AgVO3·H2O (Pnma): calculated and measured properties

Volume: calculated: r2SCAN+rVV10 11.65 Å³/atom | experiment: 12.87 Å³/atom (diffraction)